Calculated properties

Crystal, Symmetry, expt., Functional, Result
tetragonal Au1 O6 Sr2 Ta1, I4/m, -, DFT-HSE06, calculated lowest direct bandgap 2.22 eV
tetragonal K1 Li1 Se2 Zn1, I-4m2, -, DFT-HSE06, calculated lowest direct bandgap 2.92 eV
orthorhombic Cl2 O2 W1, Fmm2, Cl2 O2 W1 (Cc): band gap = 2.8 eV (UV-vis diffuse reflectance), DFT-HSE06, calculated lowest direct bandgap 3.62 eV
BiMnS2Br, C2/m, -, DFT-HSE06, calculated lowest direct bandgap 2.62 eV
orthorhombic F2 O2 Xe1, Cmcm, -, DFT-HSE06, calculated lowest direct bandgap 4.34 eV
tetragonal Hg1 S4 Sn1 Tl2, I-42m, -, DFT-r2SCAN, calculated lowest direct bandgap 1.34 eV
Ba2OBr2, P-3m1, -, DFT-HSE06, calculated lowest direct bandgap 4.38 eV
monoclinic P2 Si3, P2_1/m, -, DFT-r2SCAN, calculated lowest direct bandgap 1.08 eV
tetragonal Ga1 Mn1 N4 Ra1, I-4, -, DFT-HSE06, calculated lowest direct bandgap 1.52 eV
cubic Cl6 Rb1 Ta1, F-43m, -, r2SCAN+rVV10, calculated lowest direct bandgap 3.00 eV
trigonal Ba2 Mg3 Mn1 Sb4, P3m1, -, DFT-HSE06, calculated lowest direct bandgap 1.37 eV; calculated band gap with SOC 1.12 eV
orthorhombic As1 Cs2 Ge1 Sb1, Ima2, -, DFT-HSE06, calculated lowest direct bandgap 1.62 eV
orthorhombic N3 P1 Ti1, Amm2, -, DFT-HSE06, calculated lowest direct bandgap 1.74 eV
monoclinic Au2 Cl3 Cs4 Rb1, P2/m, -, DFT-HSE06, calculated lowest direct bandgap 2.86 eV
PdGeSe, P213, -, DFT-r2SCAN, calculated lowest direct bandgap 0.53 eV
NbOBrCl, C2, -, DFT-HSE06, calculated lowest direct bandgap 1.93 eV
Li4(CN2)F2, C2/m, -, DFT-HSE06, calculated lowest direct bandgap 5.76 eV; mass per unit volume 1.87 g/cm3; energy above the convex hull of competing phases 35 meV atom⁻¹
orthorhombic Br2 I1 In3, Cmcm, -, DFT-HSE06, calculated lowest direct bandgap 1.70 eV
monoclinic Cu2 Hf1 S5 Sr2, C2/m, -, DFT-HSE06, calculated lowest direct bandgap 1.33 eV
orthorhombic C1 Cu1 Li1 O3, Cmcm, -, DFT-HSE06, calculated lowest direct bandgap 2.71 eV
monoclinic Cl5 Sr1 Tl3, Cm, -, r2SCAN+rVV10, calculated lowest direct bandgap 3.51 eV
trigonal Ba1 Ga1 H1 Si1, P-3m1, -, DFT-HSE06, calculated lowest direct bandgap 0.30 eV
rhombohedral Ba1 Cs2 Na2 Sb2, R-3m, -, DFT-HSE06, calculated lowest direct bandgap 1.53 eV
3R-CuInO2, -, -, DFT-HSE06, calculated lowest direct bandgap 2.64 eV